{"formula": "GaP", "sg": "P42/mnm, no. 136", "xc": "MACE-MPA-0 (machine-learned potential)", "cell volume per atom [Å3/atom]": 22, "experiment": "GaP (F-43m): volume 20.24 Å³/atom (diffraction)"}